Simulation summary

[HSE06 hybrid DFT] ordered Zn0.4Cd0.6Se0.1S0.1Te0.8 (P1): calculated smallest direct gap = 1.643 eV
[SevenNet-0 (machine-learned potential)] CaCu5-type YCo5, uniaxial strain ε = +2% along [11-20]: volume = 14 Å³/atom; vs observed: unstrained YCo5 (P6/mmm): volume 14.02 Å³/atom (diffraction)
[r²SCAN+SOC] ordered Ba1.5Sr1.5Sn0.5Ge1.5Pb (C2): energy of formation = -0.7 eV/atom
[HSE06+D3] PdN2F14 (I4/m), +3% isotropic strain within the (001) plane: lattice constant a = 7.116 Å, lattice constant c = 8.933 Å, density = 2.939 g/cm³, mean distance to the nearest neighbour = 1.558 Å, shortest distance from Pd to its first shell of neighbours = 1.908 Å, longest distance from Pd to its first shell of neighbours = 1.914 Å
[EV93] Sn2Mg3S4Se (R3m): hole mass (harmonic mean over directions) = 2.572 m_e
[DFT-LDA] Mo3C (Pnma): density of states within about 0.4 eV of the Fermi level = 0.596 states/eV per atom
[SevenNet-0 (machine-learned potential)] YInTa2O8 (P2): energy of formation = -2.8 eV/atom
[r²SCAN+rVV10] Hf5PbSe8 (C2/m), +1% isotropic strain within the (100) plane: longest distance from Se to its first shell of neighbours = 3.091 Å, strain normal to the (100) plane = -0.758 %
[DFT (PBEsol)] AgFeBr2I2 (C2): hole mass (harmonic mean over directions) = 0.940 m_e, largest spin moment on one atom = 3.528 μB
[PET-OMat-S (machine-learned potential)] K4NiP2 (R-3m) (remark: not the ground state): elastic constant C44 = 5.34 GPa, Poisson's ratio (Hill average) = 0.303, longitudinal speed of sound in a polycrystal = 3.837 km/s, transverse speed of sound in a polycrystal = 2.041 km/s, elastic Debye temperature = 210.7 K
[r2SCAN meta-GGA] Hf2TlC (P6_3/mmc), +3% strain along the [0001] axis, no transverse cell relaxation: calculated band gap = 0.0 eV
[BEEF-vdW] TaNb11 (Immm), +1% biaxial strain in the (010) plane: density of states within about 0.4 eV of the Fermi level = 1.465 states/eV per atom
[r²SCAN+D3(BJ)] C4H10 (P21/c), -1.2% biaxial strain in the (001) plane (remark: doubtful): hole mass (harmonic mean over directions) = 3.227 m_e
[WC] Ta4Co3 (P6/mmm): volume = 14 Å³/atom
[HSEsol] ordered Cd0.2Hg0.8Se0.6S0.2Te0.2 (C222_1), -2% isotropic strain within the (010) plane: volume = 28 Å³/atom
[optB88-vdW] C2H6IN (Pbca) (remark: doubtful): hole mass (harmonic mean over directions) = 8.440 m_e
[SevenNet-l3i5 (machine-learned potential)] Hf2FeCo2 (Immm): bulk modulus = 173 GPa
[r2SCAN meta-GGA] RuNiCuAl2 (P3m1), at 3 GPa: lattice constant a = 3.954 Å, lattice constant c = 5.043 Å, density = 6.744 g/cm³, mean distance to the nearest neighbour = 2.412 Å, mean distance from the Ru site to its 11 nearest neighbours = 2.581 Å
[AM05] ZnTiF6 (Fm-3m): volume = 15 Å³/atom
[DFT (PBEsol)] VRuCoAg (Pmmm) (remark: doubtful): Poisson's ratio (Hill average) = 0.286, longitudinal speed of sound in a polycrystal = 6.030 km/s, transverse speed of sound in a polycrystal = 3.298 km/s, elastic Debye temperature = 464.6 K
[r2SCAN meta-GGA] V4FeS4 (I4/m): energy of formation = -0.9 eV/atom
[r²SCAN+D3(BJ)] Hg2Cd2S2TeSe (P4/mmm): energy of formation = -0.3 eV/atom
[SCAN] chalcopyrite MgSiAs2 (I-42d), (100)-plane biaxial strain: -4.5%, cell clamped out of plane: median energy of the optical transitions = 4.813 eV, energy relative to the unstrained cell = 48.51 meV/atom, mean in-plane stress, positive in tension = -8.074 GPa
[HSE06 hybrid DFT] BaPd5 (F-43m): calculated band gap = 0.0 eV
[DFT (PBEsol)] NaScSn2O6 (R3): mean electron mass = 0.39 m_e
[DFT (PBEsol)] Ba2CaTcO6 (I4/m): lowest optical phonon at the zone centre (negative if imaginary) = -59.63 cm⁻¹
[r²SCAN+SOC] MnPt6In (P4/mmm): density of states within about 0.2 eV of the Fermi level = 0.754 states/eV per atom, largest spin moment on one atom = 4.039 μB, largest orbital moment on one atom, in size = 0.019 μB
[EAM (force field)] CuCo2Al3 (I4/mmm): volume = 13 Å³/atom
[HSE06 hybrid DFT] ordered GeS1.5Te0.5, 2D slab, biaxial strain ε_∥ = +0.8%: density of states within about 0.2 eV of the Fermi level = 0.163 states/eV per atom
[SevenNet-l3i5 (machine-learned potential)] NbCo6Cu5 (Cmmm): shear modulus (Hill average) = 62.92 GPa, Young's modulus (Hill average) = 170.6 GPa, Poisson's ratio (Hill average) = 0.355, longitudinal speed of sound in a polycrystal = 5.590 km/s, transverse speed of sound in a polycrystal = 2.648 km/s, elastic Debye temperature = 389.8 K
[N12] IrGa4Al (I4/mcm), -2.4% isotropic strain within the (001) plane: density of states within about 0.4 eV of the Fermi level = 0.357 states/eV per atom, energy relative to the unstrained cell = 13.35 meV/atom, mean in-plane stress, positive in tension = -5.613 GPa
[r2SCAN meta-GGA] Au2In4Sn (I4mm), uniaxial strain ε = -1.2% along [001]: lattice constant a = 3.318 Å, lattice constant c = 29.60 Å, density = 9.906 g/cm³, mean distance to the nearest neighbour = 3.029 Å, shortest distance from In to its first shell of neighbours = 2.973 Å, longest distance from In to its first shell of neighbours = 3.711 Å